DFT results

* trigonal Be2ZnN2 (P-3m1): DFT-PBEsol (remark: doubtful) effective mass of electrons 0.33 m0
* GaNbS2Se2 (P2/m): PBE+D3(BJ) density of electronic states g(E) within roughly 0.2 eV on either side of the Fermi level 0.270 states/eV per atom
* Ag3BO3 (R-3c): mBJ computed bandgap energy 1.73 eV
* hexagonal VBiSe4 (P-6m2): r2SCAN+rVV10 (remark: doubtful: it includes the strain energy of another functional's geometry) formation energy -0.30 eV/atom
* orthorhombic PbSe (Cmcm): GFN1-xTB (tight binding) (remark: doubtful: it relaxed to a cell whose proportions differ from the given one's by over 8%; without LO-TO splitting) highest optical phonon frequency at Γ 188 cm⁻¹
* orthorhombic Sn2Ag3Pd3 (Pmm2), -2.4% isotropic strain within the (100) plane: rSCAN (remark: doubtful) strain energy 11.08 meV atom⁻¹
* orthorhombic ZnNa2Si2O6 (Fdd2): PET-OMat-S+D3(BJ) (machine-learned potential) V/N 12.9 A^3/atom [expt.: volume = 12.87 Å³/atom (diffraction)]
* Sc2Ag2Sn (P4/mbm): LDA (VWN) density of electronic states g(E) within roughly 0.2 eV on either side of the Fermi level 0.535 states/eV per atom
* tetragonal TiZrS4 (P-4m2), external pressure of 2 GPa: PBE0 computed smallest direct gap 1.912 eV
* YInO3 (R32): DFT-PBE (remark: without LO-TO splitting) highest optical phonon frequency at Γ 560 cm⁻¹ [expt.: YInO3 (P63cm): highest zone-centre phonon = 611 cm⁻¹ (powder, 295 K, Raman)]
* RuCo4Cu (C2/m): DFT-PBE net spin moment 1.02 μB per atom
* tetragonal ZrHf3O8 (P-4m2), +1% isotropic strain within the (100) plane: DFT-PBE effective mass of electrons 1.10 m0